Calculated properties

rigid-ion Morse (force field) predicts that ZrSi3O8 (Fmm2) (+3% biaxial strain in the (100) plane) has an atomic volume of 21.8 Å^3/atom. DFT-PBEsol gives Sr₂SnTiO₆ (P4/mmm, no. 123) (started as P4/mmm) an E_form of -2.77 eV/atom. DFT-PBEsol gives C3Si5 (Cm) a density of states N(E) averaged over approximately EF ± 0.2 eV of 0.226 states/eV per atom. DFT-PBEsol gives GaAlNAs (P3m1, no. 156) a density of states N(E) averaged over approximately EF ± 0.2 eV of 0.136 states/eV per atom and an average band velocity magnitude at EF of 4.192 10⁵ m/s. DFT-PBEsol gives AlB₂ (P6/mmm, no. 191) (+0.75% biaxial strain in the (10-10) plane) a lowest optical phonon frequency at Γ (imaginary shown as negative) of 284.0 cm-1. PET-OMat-S (machine-learned potential) gives ordered Ga₀.₅Al₀.₅As₀.₅Sb₀.₅ (R3m, no. 160) (+1% uniaxial strain along [0001]) an atomic volume of 26.8 Å^3/atom. GFN1-xTB (tight binding) gives ordered Sn₀.₅Ge₀.₅ (P6₃mc, no. 186) a Voigt–Reuss–Hill shear modulus of 23.95 GPa, a Young's modulus (Voigt–Reuss–Hill average) of 64.01 GPa, a C11 of 99.39 GPa, a C12 of 51.30 GPa, a C13 of 41.90 GPa and a C33 of 117.1 GPa. DFT (LDA) predicts that Na2WO4 (Fd-3m) (-4.5% uniaxial strain along [111], other dimensions held) (remark: doubtful) has a harmonic mean of the directional hole effective masses of 3.972 m_0. DFT-PBE predicts that Pb₂Zr₂N₃F₃ (Pmmm, no. 47) has an atomic volume of 15.4 Å^3/atom. GFN1-xTB (tight binding) predicts that Sn₅Ge₃Si₄ (P3m1, no. 156) (-4.5% uniaxial strain along [1-100]) has an E_strained − E_unstrained of 9.407 meV atom⁻¹ and a uniaxial tensile stress (negative in compression) of -2.360 GPa. r²SCAN+D3(BJ)-ATM gives LaSi₂TaO₈ (I-4m2, no. 119) an E_form of -3.11 eV/atom. PBE0@PBE gives a sheet of ordered GaSe₀.₅S₀.₅ a calculated energy gap of 3.23 eV. DFT-PBE predicts that wurtzite CuCl (P6₃mc, no. 186) (+1.6% uniaxial strain along [1-100], other dimensions held) has an effective mass of electrons of 0.22 m_0. In the lab, unstrained CuCl (F-43m) shows an electron mass of 0.43 m_e. DFT-PBE predicts that monoclinic HfO₂ (P2₁/c, no. 14) (at 5 GPa) (remark: doubtful) has a harmonic mean of the directional hole effective masses of 2.646 m_0. r²SCAN+rVV10 predicts that Mo2S3Te (P3m1) has a lattice constant a of 3.261 Å, a length of lattice vector c of 12.85 Å, a mass density of 5.837 g cm⁻³ and a mean nearest-neighbour (NN) spacing of 2.465 Å. DFT-PBE predicts that a sheet of VNbS4 has a magnetic moment of 0.29 μB/atom. DFT-PBE predicts that NiCuAl₂ (P4/mmm, no. 123) (-4.5% biaxial strain in the (110) plane) has an atomic volume of 11.9 Å^3/atom. SCAN predicts that PtNi₃Cu₂Al₄ (P3m1, no. 156) (+1% biaxial strain in the (10-10) plane, other dimensions held) has a calculated energy gap of 0.00 eV. DFT-PBEsol gives ordered W₀.₇₅Mo₀.₂₅ (P2/m, no. 10) (-0.75% uniaxial strain along [100]) a lattice constant a of 2.716 Å, a b-axis lattice constant of 4.456 Å, a length of lattice vector c of 5.230 Å, a mass density of 17.25 g cm⁻³, a mean nearest-neighbour (NN) spacing of 2.716 Å and a minimum first-shell coordination distance d_min of W of 2.716 Å. DFT-r2SCAN gives ordered InP₀.₅As₀.₅ (P3m1, no. 156) (+1% biaxial strain in the (0001) plane) an atomic volume of 27.5 Å^3/atom. MACE-MPA-0 (machine-learned potential) gives ordered Al₀.₅InGa₀.₅S₃ (R3, no. 146) (remark: without LO-TO splitting) a highest optical phonon frequency at Γ of 328 cm-1. MACE-MPA-0 (machine-learned potential) gives Cs₂InTlH₆ (Fm-3m, no. 225) an E_form of -0.08 eV/atom. DFT (LDA) predicts that LaIn₂BO₆ (R32, no. 155) (remark: doubtful: it includes the strain energy of another functional's geometry) has an E_form of -2.20 eV/atom. DFT-PBEsol predicts that CdCu₂O₃ (P3m1, no. 156) (-1.6% biaxial strain in the (0001) plane) has a density of states N(E) averaged over approximately EF ± 0.4 eV of 0.773 states/eV per atom, a spin polarisation of the electronic states near the Fermi level of -5.64 %, a maximum local spin moment of 0.130 μ_B, an E_strained − E_unstrained of 3.634 meV atom⁻¹ and an average in-plane stress (tensile positive) of -2.638 GPa. HSE06@PBE predicts that InGa3O6 (Cm) (+1% biaxial strain in the (001) plane) has a calculated energy gap of 3.15 eV. As measured, In0.5Ga1.5O3 (alloy, monoclinic beta-Ga2O3 type (dominant), C2/m) has a band gap of 4.55 eV (film). DFT-PBE gives K₂WCl₆ (Fm-3m, no. 225) an atomic volume of 27.5 Å^3/atom. PBE+U predicts that a sheet of CdMnCl₄ has an ionization energy of 7.28 eV. MACE-MPA-0 (machine-learned potential) predicts that ordered Ga₂.₅Al₀.₅N₂P (Cm, no. 8) (-2% biaxial strain in the (001) plane) has an E_strained − E_unstrained of 5.862 meV atom⁻¹ and an average in-plane stress (tensile positive) of -3.361 GPa. PET-OMat-S (machine-learned potential) predicts that NbTaMo2 (Fm-3m) has a polycrystalline longitudinal sound velocity of 5.064 km s⁻¹, a vt (polycrystal) of 2.237 km s⁻¹ and a Debye temperature from elastic constants of 293.0 K. DFT-r2SCAN gives wurtzite InSb (P63mc) (+1% biaxial strain in the (0001) plane) a lattice constant a of 4.671 Å, a length of lattice vector c of 7.582 Å, a mass density of 5.485 g cm⁻³, a mean nearest-neighbour (NN) spacing of 2.852 Å, a minimum first-shell coordination distance d_min of Sb of 2.852 Å and a maximum distance from Sb to its first-shell neighbors of 2.856 Å. Experiment gives InSb (P63mc) a = 4.571, c = 7.522 Å (nanostructure, X-ray diffraction). Experiment gives unstrained InSb (cubic -43m, F-43m) a density of 5770 kg/m³. GFN1-xTB (tight binding) predicts that SnSi₅ (Imm2, no. 44) has a lowest optical phonon frequency at Γ (imaginary shown as negative) of 74.25 cm-1. DFT (LDA) predicts that RhCo (R-3m, no. 166) (at 1.5 GPa) has a density of states N(E) averaged over approximately EF ± 0.2 eV of 1.563 states/eV per atom, an average band velocity magnitude at EF of 3.821 10⁵ m/s, a spin polarisation of the electronic states near the Fermi level of -0.22 % and a maximum local spin moment of 1.166 μ_B.